Simulation summary

According to r²SCAN+rVV10, As2BaSi in I-42d (remark: without LO-TO splitting) has a top optical phonon of 387 cm⁻¹.
At the r2SCAN meta-GGA level, Cs2K2O5Te in P42/mnm (remark: without LO-TO splitting) shows a top optical phonon of 705 cm⁻¹.
At the r2SCAN meta-GGA level, CaB12H12 in C2/c (remark: without LO-TO splitting) shows a top optical phonon of 2649 cm⁻¹.
At the r²SCAN+U level, FeGd3O6 in Cmc21 (remark: without LO-TO splitting) shows a top optical phonon of 656 cm⁻¹.
According to r2SCAN meta-GGA, Cu3Se2Te2V in Cmm2 (remark: without LO-TO splitting) has a top optical phonon of 340 cm⁻¹.
According to r2SCAN meta-GGA, tetragonal BaMoO4 (remark: without LO-TO splitting) has a top optical phonon of 907 cm⁻¹. When it is measured, the highest zone-centre phonon is 892 cm⁻¹ (spontaneous Raman).
According to r2SCAN meta-GGA, η-Ni3Ti in P63/mmc (remark: without LO-TO splitting) has a top optical phonon of 299 cm⁻¹.
According to r2SCAN meta-GGA, Sr6GaN5 in P63/mcm (remark: without LO-TO splitting) has a top optical phonon of 646 cm⁻¹.
At the r²SCAN+U level, Ba2O6SnV in I4/mmm (remark: without LO-TO splitting) shows a top optical phonon of 754 cm⁻¹.
At the r2SCAN meta-GGA level, NaAg3O2 in Ibam (remark: without LO-TO splitting) shows a top optical phonon of 502 cm⁻¹.
At the r²SCAN+rVV10 level, SnClF in Pnma (remark: without LO-TO splitting) shows a top optical phonon of 359 cm⁻¹.
At the r2SCAN meta-GGA level, Cs4Zn3F10 in Cmce (remark: without LO-TO splitting) shows a top optical phonon of 477 cm⁻¹.
At the r2SCAN meta-GGA level, BaGeO9Si3 in P-6c2 (remark: without LO-TO splitting) shows a top optical phonon of 1150 cm⁻¹.
According to r2SCAN meta-GGA, LiO2Sc in I41/amd (remark: without LO-TO splitting) has a top optical phonon of 524 cm⁻¹.
According to r2SCAN meta-GGA, ordered Mg0.5Hg0.5S in Pna21 (remark: without LO-TO splitting) has a top optical phonon of 353 cm⁻¹.
At the r²SCAN+rVV10 level, In2S5Zn2 in P63mc (remark: without LO-TO splitting) shows a top optical phonon of 410 cm⁻¹.
At the r2SCAN meta-GGA level, Bi2O5P in C2/c (remark: without LO-TO splitting) shows a top optical phonon of 1093 cm⁻¹.
According to r²SCAN+rVV10, HfSnO3 in R-3 (remark: without LO-TO splitting) has a top optical phonon of 691 cm⁻¹.
According to PBEsol+U, Ba2Cu3F12 in P-1 (remark: without LO-TO splitting) has a top optical phonon of 523 cm⁻¹.
At the r²SCAN+rVV10 level, CaP4Sr2 in Fdd2 (remark: without LO-TO splitting) shows a top optical phonon of 407 cm⁻¹.
According to r2SCAN meta-GGA, Mn4N12OP6 in I-43m (remark: without LO-TO splitting) has a top optical phonon of 1132 cm⁻¹.
According to r2SCAN meta-GGA, As2Ca2Mn in Cmc21 (remark: without LO-TO splitting) has a top optical phonon of 250 cm⁻¹.
According to r2SCAN meta-GGA, Sr2V2O7 in P-1 (remark: without LO-TO splitting) has a top optical phonon of 951 cm⁻¹.
According to r²SCAN+rVV10, Cl6TiTl2 in Fm-3m (remark: without LO-TO splitting) has a top optical phonon of 337 cm⁻¹.
According to r²SCAN+rVV10, Ba6Cl2HN3 in P-3m1 (remark: without LO-TO splitting) has a top optical phonon of 770 cm⁻¹.
According to r²SCAN+rVV10, Ag3C2O6 in P-1 (remark: without LO-TO splitting) has a top optical phonon of 1503 cm⁻¹.
According to r²SCAN+rVV10, AgGaTe4Zn2 in I-42m (remark: without LO-TO splitting) has a top optical phonon of 210 cm⁻¹.
At the r²SCAN+rVV10 level, GaSiAsSe in P3m1 (remark: without LO-TO splitting) shows a top optical phonon of 450 cm⁻¹.
At the r2SCAN meta-GGA level, KV2SbO8 in Pnma (remark: without LO-TO splitting) shows a top optical phonon of 1052 cm⁻¹.
According to r²SCAN+rVV10, BeI2 in I41/acd (remark: without LO-TO splitting) has a top optical phonon of 498 cm⁻¹.
At the r2SCAN meta-GGA level, CaO12P4Sn in C2/c (remark: has imaginary modes; without LO-TO splitting) shows a top optical phonon of 1290 cm⁻¹.
According to r2SCAN meta-GGA, Mg3As2 in Ia-3 (remark: without LO-TO splitting) has a top optical phonon of 335 cm⁻¹.